Simulation summary

crystal  symmetry  case  expt.  theory  remark  EA [eV]
(010)-oriented MgCa2O3 surface  Immm, orthorhombic  11.6 Å thick  -  DFT (r2SCAN)  -  0.9
AcZn2VN4  I-42m  (100) surface, 10.7 Å film  -  hybrid DFT (HSE06)  -  3.9
GdNbO4  C2/c  (010) surface, 11.0 Å film  -  HISS  -  3.0
(100)-oriented Hg4CdSe3Te2 surface  Imm2, orthorhombic  8.9 Å thick  -  vdW-DF3-opt2  -  4.8
Al2Si2O7  -  thin (010)-oriented layer, roughly 12 angstroms thick, using the ordered phase's crystallographic axes  -  DFT-LDA  -  3.3
InSiTe3  P-31m, trigonal  ultrathin sheet, thickness of 2 layers  -  PBEsol+D3  -  4.6
(100)-oriented CaCs2I4 surface  I4/mmm, tetragonal  15.1 Å thick  -  rev-vdW-DF2  -  2.2
PbSbO2I  -  thin (110)-oriented layer, about 11 Å thick, orientation given in the ordered crystal's axes, with bromine in place of the outermost iodine  -  HISS  -  3.1
lithium ytterbium oxide  -  thin (001)-oriented layer, roughly 7 angstroms thick  -  rMS-RPBEl  4f levels left out  1.1
Bi3GaO6  P21/c  (001) surface, 16.2 Å film  -  hybrid DFT (HSE06)  doubtful: the cells may differ in a second way, such as a distortion that only some of them made, so their differences needn't come from the stated change  2.5
InSb3STe5  Cm, monoclinic  ultrathin sheet, thickness of 2 layers  -  r²SCAN+D3(BJ)  doubtful  4.7
(10-10)-oriented Tl2YNaCl6 surface  R-3, rhombohedral  8.7 Å thick  -  DFT (PBEsol)  -  2.8
KMoPO5Cl  P4/nmm  (100) surface, 9.7 Å film  -  rMS-RPBEl  -  4.1
(110)-oriented InBN2 surface  I-42d, tetragonal  4.8 Å thick  -  DFT (PBEsol)  -  4.3
(100)-oriented SnCs2Br4I2 surface  I4/mmm, tetragonal  11.9 Å thick  -  vdW-DF3-opt1  -  5.3
(010)-oriented Hf2N2O surface  P21/m, monoclinic  3.4 Å thick  -  DFT (r2SCAN)  -  2.5
ε-indium monoselenide  -  ultrathin sheet, 1L  InSe (layered, R3m): electron affinity 4.45 eV (few layers)  HSE06@PBE  -  4.1
(010)-oriented CuBSSe surface  Cc, monoclinic  14.4 Å thick  -  PBEsol+D3(BJ)  -  3.9
(11-20)-oriented Ga2In3P2Sb3 surface  R3m, rhombohedral  4.3 Å thick  -  DFT (r2SCAN)  -  3.7
(10-10)-oriented CuCaAs surface  P-62m, hexagonal  17.5 Å thick  -  hybrid DFT (HSE06)  -  2.3
ScInSb6Se8Te4  -  sheet  -  revTPSS  doubtful  5.1
(100)-oriented InBa2O3Br surface  P4/nmm, tetragonal  10.6 Å thick  -  DFT (r2SCAN)  -  2.8
lithium oxide  -  thin (311)-oriented layer, about 14 Å thick, with copper in place of the outermost lithium  -  DFT (r2SCAN)  -  1.1
YTeBr  Pmmn, orthorhombic  ultrathin sheet, thickness of 2 layers  -  DFT-LDA  -  4.4
Ag2Se  Pnma  (100) surface, 10.5 Å film  -  DFT (r2SCAN)  doubtful: the cells may differ in a second way, such as a distortion that only some of them made, so their differences needn't come from the stated change  4.8
SnZrS3Se  Pmn21, orthorhombic  ultrathin sheet, thickness of 2 layers  -  HSE06+D3  doubtful  6.0
BiTeS  C2/m  (001) surface, 5.6 Å film  -  DFT (PBEsol)  -  3.5
InGaSSe  Pmn21  (110) surface, 11.8 Å film  -  SCAN+rVV10  doubtful: the cells may differ in a second way, such as a distortion that only some of them made, so their differences needn't come from the stated change  3.8
Al2GeS  I-42d  (110) surface, 3.9 Å film  -  DFT (r2SCAN)  -  3.6
(101)-oriented RaFAt surface  P4/nmm, tetragonal  8.3 Å thick  -  HISS  -  1.3
PdF4  Cmce  sheet, 2 layers  -  HSE06+D3(BJ)  doubtful  9.9
CrSeI  Pmmn, orthorhombic  ultrathin sheet, thickness of 2 layers  -  r²SCAN+rVV10  -  5.3